First-principles data

With RPBE, we obtain for zinc-blende SiGe (F-43m) a calculated smallest direct gap of 1.190 eV. With r²SCAN, we obtain for the (010) face of silver sulphide (Cmcm) (6.9 Å thick film) an electron affinity of 4.0 eV. When Ag2S (P21/c) is measured, the electron affinity is 3.66 eV. With PBE, we obtain for the (001) face of iron monoboride (Pnma) (4.0 Å thick film) a work function of 4.8 eV. When FeB (Pnma) is measured, the work function is 3.6 eV. With HSE06@PBE, we obtain for the (001) face of ordered Ge₀.₅Si₀.₅O₂ (P2₁) (21.1 Å thick film) an electron affinity of 4.7 eV. Calculations on the neutral Ga vacancy in a sheet of gallium selenide (supercell of 64 atoms) with LDA (remark: doubtful) yield an electron affinity of 5.8 eV. With LDA, we obtain for Al2S3 (R-3c) a volume of 17 Å³/atom. Calculations on Zn substituting for Al in AlBN₂ (P3m1) (sublattice concentration 1/9) with PBEsol (remark: doubtful: the moment doesn't fit the electron count, so bands are partly filled on this k-mesh) yield a calculated widest gap near the Fermi level of 3.616 eV and a calculated gap between filled and empty levels of 0.000 eV. With GFN1-xTB (tight binding), we obtain for CSi5 (I-4m2) a volume of 18 Å³/atom. Calculations on Fe substituting for Co in CsCl-type CoSi (Pm-3m) (1 in 16) with PBE yield a density of states within about 0.4 eV of the Fermi level of 0.588 states/eV per atom, a spin polarisation near the Fermi level of -30.94 % and a largest spin moment on one atom of 1.079 μB. With PBEsol, we obtain for Mg substituting for Na in NaLiTa₂O₆ (R3) (sublattice concentration 1/4) (remark: doubtful) a net spin moment of the cell of 0.172 μB and a largest spin moment on one atom of 0.056 μB. Calculations on Sb substituting for Sn (site 2 of 2) in TiSn2S3Se3 (P3m1) (1 in 8) with PBE+D3(BJ) (remark: doubtful) yield a substitution energy of 0.9 eV. With HSE06@PBE, we obtain for a neutral Cd-on-Mg antisite in Mg3CdTe4 (P-43m) (32-atom cell) a calculated widest gap near the Fermi level of 2.450 eV and a calculated gap between filled and empty levels of 2.450 eV. When Mg3CdTe4 (alloy, F-43m) is measured, the band gap is 2.8 eV (film). Calculations on a sheet of C (R-3m) (1 layer) with rev-vdW-DF2 yield a cleavage energy of 0.3 J/m2. Calculations on Ti₄TaNbRu₆ (Amm2) with optB88-vdW (remark: doubtful: it includes the strain energy of another functional's geometry) yield an energy of formation of -0.6 eV/atom. Calculations on a 2D sheet of ordered Sn₀.₂₅Ge₀.₇₅Se with revTPSS yield a calculated band gap of 1.1 eV. Calculations on CsKRb2I2Br2 (I-4m2) with PBE yield a mean electron mass of 0.38 m_e. Calculations on the neutral Te vacancy (site 2 of 3) in antimony(III) telluride (Pnma) (Sb-rich limit, 40-atom supercell) with LDA (remark: doubtful: it includes the strain energy of another functional's geometry) yield a defect formation energy of 1.4 eV. Calculations on Se substituting for Cl in a sheet of vanadium(III) oxychloride (25% Se-doped) with HSE06 yield a net spin moment of the cell of 7 μB and a largest spin moment on one atom of 1.852 μB. Calculations on fcc titanium with AM05 yield a density of states within about 0.4 eV of the Fermi level of 1.704 states/eV per atom. Calculations on W substituting for Hf in SrHfSb₄ (Aem2) (sublattice concentration 1/4) with MACE-MPA-0 (machine-learned potential) yield a substitution energy of 2.2 eV. Calculations on the (001) surface of α-cristobalite SiO2 (P41212) (10.3 Å film) with PBE (remark: doubtful: it includes the strain energy of another functional's geometry) yield a surface energy of 2.0 J/m2. Experimentally, SiO2 (phase not stated) has a mean surface energy of 0.307 J/m² (silica). With PET-MAD-S 1.6 (machine-learned potential), we obtain for the (110) face of Rb₂KScH₆ (Fm-3m) (6.5 Å thick film) a surface energy of 0.4 J/m2. Calculations on the (10-10) face of AgAl (P-3m1) (5.1 Å thick film) with WC (remark: doubtful) yield a density of states within about 0.2 eV of the Fermi level of 0.377 states/eV per atom. Calculations on a sheet of ReSSe (P-3m1) (4 layers) with r2SCAN+rVV10 yield a work function of 4.4 eV.